DFT results

Ba1 Mn2 O8 (P-3m1, #164)
functional: HSE06+D3(BJ)
calculated bandgap energy: 2.9 eV

Heusler NbCo2Al (Fm-3m), at 2 GPa
functional: GGA-PBEsol
remark: doubtful: the smearing may have much effect on the result
net spin moment: 0.5 Bohr magnetons per atom
experiment: NbCo2Al (Fm-3m) at ambient pressure: saturation moment per atom = 0.3375 μB

Mg1 Pt4 Zn3 (I4/mmm, #139), ε_biax = +2.4% in the (100) plane, all other strains zero
functional: r²SCAN
average DOS within approximately ±0.2 eV of the Fermi level: 0.229 states/eV per atom
mean in-plane stress σ_∥ (positive = tensile): 8.092 GPa

AgCuIn (I4/mmm)
functional: HSE
average DOS within approximately ±0.2 eV of the Fermi level: 0.302 states/eV per atom

C2 Fe1 Ga1 Mn6 (Fm-3m, #225)
functional: PBEsol+DMFT
largest long-lived d-shell local moment in the paramagnetic state: 2.170 μ_B
largest unscreened (instantaneous) d-shell local moment: 2.622 μ_B
quasiparticle mass renormalization: 3.373

Cs3TaO4 (I-42m)
functional: GGA-PBEsol
elastic modulus C13: 25.17 GPa
elastic modulus C33: 37.02 GPa
elastic modulus C44: 8.52 GPa
Voigt-Reuss-Hill Poisson ratio ν_VRH: 0.383
longitudinal sound speed in the polycrystalline material: 2.796 km/s
speed of sound (shear waves, polycrystal): 1.218 km/s

Co6 Hf7 (R-3m, #166), in the unit cell of Nb7Co6
functional: r²SCAN
average nearest-neighbor distance: 2.539 Å
mean radius of the first coordination shell around the hafnium site: 2.831 Å

Mo1 S4 Sn1, free-standing 2D crystal, under an in-plane biaxial strain of +0.8%
functional: DFT-LDA
ionization potential (IP): 6.2 eV

Ag2 Au3 Ba1 Mg1 (C2, #5)
functional: r²SCAN
E_form: -0.4 eV per atom

Ce1 Ga1 (Cmcm, #63), under biaxial strain of +1% in the (001) plane
functional: PET-OMat-S (machine-learned potential)
total energy per atom referenced to zero strain: 1.457 meV/atom
mean in-plane stress σ_∥ (positive = tensile): 0.896 GPa

Al1 As2 In1 (P3m1, #156)
functional: r²SCAN
directionally averaged hole effective mass (harmonic mean): 0.193 m_0

alpha-V2O5
functional: DFT-LDA
electron band mass: 2.54 m_0

Ta4 V1 W1 (P4mm, #99)
functional: r²SCAN
average DOS within approximately ±0.4 eV of the Fermi level: 1.182 states/eV per atom

Ca1 Ni3 Si2 (P6/mmm, #191), ε_biax = +2% in the (10-10) plane, all other strains zero
functional: OFR2
average DOS within approximately ±0.2 eV of the Fermi level: 0.640 states/eV per atom

Ag4 Fr3 Rb1 (Pmmm, #47)
functional: PET-MAD-S 1.6 (machine-learned potential)
average volume per atom: 44 Å3/atom

monoclinic Ba2BiTaO6
functional: HSE
smallest first-neighbour distance of barium: 2.686 Å
maximum first-shell Ba–neighbour separation r_max: 2.818 Å

Pd3 Si1 (Pm-3m, #221), in the unit cell of Ni3Si
functional: GGA-PBEsol
bulk modulus: 763 GPa

Al1 As1 P1 Sb1 (I41md, #109)
functional: MS2
average DOS within approximately ±0.2 eV of the Fermi level: 0.319 states/eV per atom

C6 Mo2 Si3 V1 (P3m1, #156)
functional: SCAN+rVV10
remark: doubtful: the cell isn't fully relaxed
average DOS within approximately ±0.4 eV of the Fermi level: 0.296 states/eV per atom

Pt2Cu7 (P-31m)
functional: r²SCAN
bulk modulus: 185 GPa

Pt1 Rh1 V2 (P4/mmm, #123)
functional: DFT-LDA
average DOS within approximately ±0.2 eV of the Fermi level: 0.972 states/eV per atom
average Fermi velocity: 3.822 10⁵ m/s

Hg1 I1 (I4/mmm, #139), under 0.5 GPa
functional: rev-vdW-DF2
directionally averaged hole effective mass (harmonic mean): 0.457 m_0

Au1 Cu1 Sb1 (P213, #198)
functional: GGA-PBEsol
E_form: 0.0 eV per atom

H8 Mn3 O12 P2 (P21/c, #14)
functional: HSE
remark: not the ground state; without LO-TO splitting
highest-frequency Γ mode without LO–TO splitting: 3414 cm⁻¹

Ba1 Cd1 Na1 Sb1 (F-43m, #216)
functional: r²SCAN
modulus of rigidity (Hill average): 9.58 GPa
E_VRH: 25.61 GPa
elastic modulus C11: 44.57 GPa
elastic modulus C12: 16.81 GPa
elastic modulus C44: 7.45 GPa

Po1 Zr1 (P63/mmc, #194), +1.5% uniaxial deformation along [1-100]
functional: PBEsol+SOC
average volume per atom: 25 Å3/atom
experiment: unstrained Po1 Zr1 (P63/mmc): volume = 24.30 Å³/atom (diffraction)

Cr1 Cs2 H6 Li1 (P-3m1, #164)
functional: WC
maximum local spin moment: 2.665 μ_B
magnetocrystalline anisotropy energy (positive for an easy axis): -0.004 meV/atom
uniaxial magnetocrystalline anisotropy constant K_u (positive for easy axis): -0.040 MJ/m³
orbital magnetic moment of the most magnetic element: -0.032 μ_B

Be1 O1 (P42/mnm, #136), under uniaxial strain of -3% in the [100] direction, other dimensions fixed
functional: r²SCAN
electron band mass: 0.59 m_0

Al1 Cu2 Ga1 Y1 (I4mm, #107), under 20 GPa
functional: SevenNet-l3i5 (machine-learned potential)
average volume per atom: 15 Å3/atom

I2 Zr1 (R3m, #160)
functional: OFR2
remark: doubtful: it includes the strain energy of another functional's geometry
E_form: -1.2 eV per atom
experiment: I2 Zr1 (phase not stated): formation enthalpy = -259 kJ/mol (298 K)

Ga2SbAs (Cmmm)
functional: HSE
remark: doubtful: a label or description may not fit the structure that was computed
calculated bandgap energy: 0.7 eV
experiment: GaAs0.5Sb0.5 (alloy, F-43m): band gap = 0.81 eV

C1 S14 (R-3m, #166)
functional: HSE06+D3
lattice constant a: 11.05 Å
c-axis lattice parameter: 11.87 Å
density ρ: 1.829 g/cm³
average nearest-neighbor distance: 1.939 Å
smallest first-neighbour distance of carbon: 1.542 Å
maximum first-shell C–neighbour separation r_max: 1.542 Å
experiment: a = 10.668, c = 11.551 Å (rhombohedral, single crystal, X-ray diffraction)